Simulation summary

* CaMgTl2Br3Cl3 [P1, triclinic]: MACE-MPA-0 (machine-learned potential) transverse sound velocity vt of the polycrystalline aggregate 1.514 km/s, Debye temperature from elastic wave velocities 161.4 K
* Sr2PtPd3 [R-3m, rhombohedral]: DFT-LDA density of electronic states g(E) within roughly 0.2 eV on either side of the Fermi level 0.559 states/eV per atom
* In2AuAg [Fm-3m], on the lattice of Mg2AuAg: LDA+SOC density of electronic states g(E) within roughly 0.2 eV on either side of the Fermi level 0.435 states/eV per atom
* MoNiAl2 [Fm-3m, cubic], under biaxial strain of +2% in the (001) plane: GGA-PBEsol density of electronic states g(E) within roughly 0.2 eV on either side of the Fermi level 0.885 states/eV per atom, average vF 3.637 10⁵ m/s, Drude ħω_p (rms average over x, y and z) 5.423 eV, ħω_p,ab 5.529 eV, intraband plasma energy for polarisation parallel to the c axis 5.203 eV, bulk resistivity × MFP, directional mean 7.084 10⁻¹⁶ Ω m²
* Y6BiO12 [R-3, rhombohedral]: HSE12s calculated band-gap energy 0.00 eV
* MgGa2PbN4 [I-42m, tetragonal]: r²SCAN harmonic mean of the directional hole effective masses 0.296 m_e
* KInSi [P-6m2]: HSE calculated smallest direct gap 0.951 eV
* Ca4AgAs [P2/m, monoclinic]: HISS density of electronic states g(E) within roughly 0.2 eV on either side of the Fermi level 0.330 states/eV per atom
* Ti3Mo2Si2C7 [R3m]: GGA-PBEsol elastic tensor component C44 20.33 GPa, Poisson's ratio (Hill) 0.387, aggregate compressional wave velocity VP 7.536 km/s, transverse sound velocity vt of the polycrystalline aggregate 3.238 km/s, Debye temperature from elastic wave velocities 475.2 K
* CaZn3S2Se2 [R3m, rhombohedral]: DFT-LDA effective mass of electrons 0.15 m_e
* Rb2ThPbSeS3 [Pm, monoclinic]: r2SCANh+SOC mean atomic volume 31.1 Å³/atom
* Al4BAs4Sb [R3m, rhombohedral]: SevenNet-0 (machine-learned potential) bulk modulus K 66 GPa
* KAu [P-6m2, hexagonal]: r²SCAN calculated smallest direct gap 2.397 eV
* CsZnAs [C2/m], at 4 GPa: GGA-PBEsol lowest q = 0 optical phonon frequency ν_opt (minus sign if imaginary) 46.41 cm^-1
* NaYO2 [P63/mmc, hexagonal], -1% [11-20] uniaxial strain: r²SCAN lowest q = 0 optical phonon frequency ν_opt (minus sign if imaginary) 35.96 cm^-1, direction-averaged optical dielectric constant 3.333, direction-averaged n(0) 1.826
* D019 MoIr3: HSE (remark: without LO-TO splitting) highest-frequency Γ mode without LO–TO splitting 216 cm^-1
* PdAlTe4 [C2/m]: r²SCAN shortest Te–X distance (X in the first shell) 2.696 angstrom, largest Te–ligand distance in the first coordination shell 2.779 angstrom
* MgCu2SiSe4 [I-42m]: MACE-MPA-0 (machine-learned potential) Voigt–Reuss–Hill shear modulus 20.60 GPa, Hill Young's modulus EH 55.44 GPa, elastic tensor component C11 81.01 GPa, elastic tensor component C12 54.38 GPa, elastic tensor component C13 50.47 GPa, elastic tensor component C33 69.48 GPa
* Y2O3 [P63/mmc, hexagonal]: r²SCAN (remark: without LO-TO splitting) highest-frequency Γ mode without LO–TO splitting 598 cm^-1 [experimental value: Y2O3 (Ia-3): highest zone-centre phonon 592 cm⁻¹ (powder, Raman)]
* K2CdSnS4 [I-42m], at 6 GPa: SevenNet-l3i5 (machine-learned potential) mean atomic volume 22.4 Å³/atom
* BaZrN2 [P4/nmm, tetragonal], at a pressure of 12 GPa: BLYP (remark: doubtful) ε(0) 25.6
* LiSrSb [P63/mmc, hexagonal]: SevenNet-l3i5+D3(BJ) (machine-learned potential) Voigt–Reuss–Hill shear modulus 21.93 GPa, Hill Young's modulus EH 55.18 GPa, elastic tensor component C11 77.53 GPa, elastic tensor component C12 24.91 GPa, elastic tensor component C13 27.54 GPa, elastic tensor component C33 41.58 GPa
* ordered In0.5Al0.5P0.75As0.25 [P-4m2, tetragonal]: TPSS (remark: doubtful: it includes the strain energy of another functional's geometry) formation energy -0.39 eV/atom
* Hf3Rh2Cu [P4/mmm, tetragonal]: r²SCAN formation energy -0.64 eV/atom